When Hg₂SO₄ (P2/c, no. 13) is calculated with DFT-PBEsol, the lattice constant a is 6.248 Å, the lattice constant b is 4.511 Å, the lattice constant c is 8.430 Å and the cell angle β is 92.43 degrees. Measurements on it find a = 6.277, b = 4.429, c = 8.36 Å (single crystal, 295 K, single-crystal X-ray diffraction, on the paper's own axes). We ran r²SCAN0 on YNiAl (P6̄2m, no. 189) and found that its lattice constant a is 6.967 Å and its lattice constant c is 3.849 Å. In the lab, YNiAl (P-62m) shows a = 7.045, c = 3.845 Å (hexagonal ZrNiAl type, 300 K, powder XRD). We ran optB86b-vdW on C15 ZrMo2 (Fd-3m) and found that its lattice constant a is 7.565 Å. Measurements on ZrMo2 (Fd-3m) find a = 7.588 Å (C15). When AlB2-type ThSi₂ is calculated with DFT-HSE06, the lattice constant a is 4.102 Å and the lattice constant c is 4.157 Å. Measurements on it find a = 4.136, c = 4.126 Å (AlB2 type, high-temperature phase). We ran AM05 on half-Heusler LuPtBi (F4̄3m, no. 216) and found that its lattice constant a is 6.582 Å. In the lab, LuPtBi (F-43m) shows a = 6.586 Å (295 K, powder X-ray diffraction refinement). We ran vdW-DF-cx on ZnMn2O4 (I41/amd) and found that its lattice constant a is 5.686 Å and its lattice constant c is 9.235 Å. In the lab, ZnMn2O4 (I41/amd) shows a = 8.087 Å (tetragonally distorted spinel, 298 K, face-centred pseudo-cubic cell). When VOCl (Pmmn, no. 59) is calculated with revPBE (remark: it relaxed far from the starting structure), the lattice constant a is 3.377 Å, the lattice constant b is 3.800 Å and the lattice constant c is 10.210 Å. In experiments on it, a = 3.3, b = 3.78, c = 7.91 Å (diffraction, on the paper's own axes). When Ba2ZnWO6 (Fm-3m) is calculated with DFT-PBEsol, the lattice constant a is 8.083 Å. As measured, Ba2ZnWO6 (Fm-3m) has a = 8.118 Å (diffraction).